DFT results

Compound, Space group, Case, Method, Remark, Result, measured
Co4IrHf, F-43m, -, PBEsol, -, bulk modulus 243 GPa, -
MgBeZn2Te4, P3m1, -, PBEsol, -, ε(0) 9.8, -
tantala, Cmmm, +3.6% shear strain between [100] and [010], r²SCAN, without LO-TO splitting, ω_max(Γ) 859 cm⁻¹, -
TeSe2, C2, +0.8% uniaxial strain along [010], optPBE-vdW, doubtful: it relaxed to a cell whose proportions differ from the given one's by over 8%, theoretical minimum vertical band gap 0.567 eV, -
Al4In2P3As3, P3m1, +1% biaxial strain in the (0001) plane, r²SCAN, -, cell volume per atom 23.8 Å³ per atom, -
Zn5MgSe6, Cm, -, WC, -, effective mass of electrons 0.11 m_0, -
In3Al2LaTe6, Cm, -, r²SCAN, -, cell volume per atom 31.8 Å³ per atom, -
AlInZnS4, I-4, "+3% biaxial strain in the (100) plane, other dimensions held", PET-OMat-S (machine-learned potential), -, energy difference ΔE with respect to the unstrained lattice 10.96 meV atom⁻¹; mean in-plane normal stress in the tension-positive convention 2.377 GPa, -
Ga2NAs, P-4m2, -, PBEsol, without LO-TO splitting, ω_max(Γ) 456 cm⁻¹, -
monoclinic hafnia, -, at 2 GPa, r²SCAN, -, bulk modulus 206 GPa, HfO2 (P21/c): bulk modulus = 195 GPa (X-ray diffraction under pressure)
half-Heusler PtMgSb, -, +0.5% biaxial strain in the (110) plane, PET-OMat-S (machine-learned potential), -, lowest q = 0 optical phonon frequency ν_opt (minus sign if imaginary) 119.0 cm⁻¹, -
NiCoAu2Ca2P4, C222, -, rVV10, doubtful: it includes the strain energy of another functional's geometry, E_form -0.44 eV per atom, -
Sn2AgYS4, P2/m, -, r²SCAN, doubtful, effective mass of electrons 0.37 m_0, -
VWGeSi3, Cm, -, PET-OMAD-S (machine-learned potential), -, shear modulus (VRH average) 146.8 GPa; Hill-averaged Young's modulus 349.0 GPa; Poisson's ratio (Hill) 0.189; longitudinal sound velocity v_l (polycrystalline) 6.867 km s⁻¹; transverse acoustic velocity v_T in polycrystalline form 4.254 km s⁻¹; Debye temperature from elastic constants 588.5 K, -
In2AgLiS4, I-4, -, GAM, without LO-TO splitting, ω_max(Γ) 303 cm⁻¹, -
Cs2RbP, Fm-3m, -, r²SCAN, -, effective mass of electrons 0.21 m_0, -
GaB4P4Sb, Imm2, -, PBEsol, -, DOS near E_F (about ±0.2 eV) 0.049 states/eV per atom, -
Cd4STe3, Pmm2, -, r²SCAN, -, effective mass of electrons 0.10 m_0, -
Zn2MnBa2As2O2, I4/mmm, -0.5% biaxial strain in the (001) plane, r²SCAN, -, lowest q = 0 optical phonon frequency ν_opt (minus sign if imaginary) 62.67 cm⁻¹, -
GeSb2Se4, R-3m, -, rVV10, without LO-TO splitting, ω_max(Γ) 192 cm⁻¹, -
Pt3CaB, P4mm, -, PBEsol, -, ab-plane ρ × λ 17.28 10⁻¹⁶ Ω m²; out-of-plane (c-axis) ρλ product 12.91 10⁻¹⁶ Ω m²; Poisson's ratio (Hill) 0.399; longitudinal sound velocity v_l (polycrystalline) 4.095 km s⁻¹; transverse acoustic velocity v_T in polycrystalline form 1.682 km s⁻¹; Debye temperature from elastic constants 227.8 K, -
ordered Ba0.25Sr0.75O, Pm-3m, at 6 GPa, HSE06, -, theoretical minimum vertical band gap 3.689 eV, -
Cd3SnSe4, I-42m, +1% uniaxial strain along [100], HSE06, -, theoretical minimum vertical band gap 2.146 eV; energy difference ΔE with respect to the unstrained lattice 0.186 meV atom⁻¹; σ_uniaxial (tensile > 0) 0.195 GPa, -
ZrSHCl, R3m, -1.2% uniaxial strain along [1-100], HSE06+D3(BJ), -, theoretical energy gap 2.96 eV, -
AuPtIrTi, Pmmm, -, HSE06, -, DOS near E_F (about ±0.2 eV) 0.163 states/eV per atom; Fermi velocity averaged over the Fermi surface 5.119 10⁵ m/s, -
BiSnIn2Ag, P3m1, -, OFR2, -, DOS near E_F (about ±0.2 eV) 0.462 states/eV per atom, -
PtSrGeSi2, Fmm2, -, r²SCAN, -, theoretical energy gap 0.00 eV, -
chalcopyrite cadmium germanium arsenide, I-42d, +2.4% shear strain between [001] and [110], PET-OMAD-S (machine-learned potential), -, energy difference ΔE with respect to the unstrained lattice 1.551 meV atom⁻¹; τ_shear 0.822 GPa, -
AuHfTi, P-3m1, -, PBEsol, -, DOS near E_F (about ±0.2 eV) 1.095 states/eV per atom; shear modulus (VRH average) 33.10 GPa; Hill-averaged Young's modulus 92.01 GPa; elastic modulus C11 195.7 GPa; elastic modulus C12 103.0 GPa; elastic modulus C13 98.33 GPa, -
Zn3CdMgO5, R3m, -, HSE06, -, lowest q = 0 optical phonon frequency ν_opt (minus sign if imaginary) 42.42 cm⁻¹, -
SnCa2Te3, Immm, -, r²SCAN, -, effective mass of electrons 0.13 m_0, -
ordered WSi0.5Ge1.5, Amm2, -, HSE06, -, lowest q = 0 optical phonon frequency ν_opt (minus sign if imaginary) 130.8 cm⁻¹, -